| formula | symmetry | system | method | remark | result | expt. |
|---|---|---|---|---|---|---|
| rutile titanium dioxide(001) slab | - | film 5.9 angstroms in thickness | vdW-DF | doubtful: it includes the strain energy of another functional's geometry | surface energy γ 1.0 J m⁻² | TiO2 (rutile, P42/mnm): mean surface energy = 2.2 J/m² (anhydrous surface) |
| ordered Ga₀.₈Al₀.₂Sb₀.₆As₀.₄ | Imm2, no. 44 | - | r2SCAN | - | mass density 5.168 g/cm^3; average nearest-neighbor distance ⟨dNN⟩ 2.525 Å; a 4.217 Å; b 21.03 Å; cell parameter along the c axis 5.949 Å; average nearest-neighbor distance around Sb (CN = 4) 2.640 Å | - |
| Mo2WSn6 | C222 | - | LDA | - | shear sound speed (polycrystalline) 2.772 km s⁻¹; elastic Debye temperature θD 345.8 K | - |
| ordered Cd₀.₅Zn₀.₅Te | Cm, no. 8 | - | PBEsol | - | mean atomic volume 31 Å³/atom | - |
| Mo4S4SeTe3 | Cm | Nb substituting for Mo (next to 4 S and 2 Se), 1 in 8 | optB88-vdW | doubtful: it includes the strain energy of another functional's geometry | energy of substitution -1.3 eV | - |
| ordered PdGe₀.₅Si₀.₅(001) slab | P2₁/m, no. 11 | film 18.9 angstroms in thickness | LDA | doubtful: it includes the strain energy of another functional's geometry | surface energy γ 1.5 J m⁻² | - |
| YLuZn₁₇ | R3m, no. 160 | - | PBEsol | - | density of states within about 0.4 eV of the Fermi energy 0.237 states/eV per atom; alloy formation enthalpy from the R3̄m parent compounds Y₂Zn₁₇ and Lu₂Zn₁₇ 0.204 meV/atom | - |
| ordered InAl₀.₇₅Ga₀.₂₅O₃ | R3, no. 146 | - | PBE | - | shear modulus (VRH average) 86.42 GPa; VRH Young's modulus 220.9 GPa; highest Γ-point phonon frequency of the simulation cell 652.8 cm-1; νH 0.278; vL (polycrystal) 6.746 km s⁻¹; shear sound speed (polycrystalline) 3.740 km s⁻¹ | - |
| BaAg₂SnSe₄ | I222, no. 23 | - | r2SCAN | - | a 7.140 Å; b 7.583 Å; cell parameter along the c axis 8.455 Å | a = 7.116, b = 7.499, c = 8.337 Å (on the paper's own axes) |
| cubic BAs | F-43m | (110) surface, 13.5 Å film | PBE | - | CBM depth below vacuum 4.5 eV | - |
| lithium cuprate | Immm, no. 71 | neutral missing Cu atom, supercell size: 25 atoms | PBEsol | - | mean outward relaxation of the nearest neighbours around the defect 0.174 Å; maximum change in position of a host atom 0.367 Å | - |
| Si₇C₃Ge₄ | R3m, no. 160 | neutral missing C atom (site 2 of 3), pure-element reservoirs, 42-atom supercell | PBEsol | - | E_f -0.6 eV | - |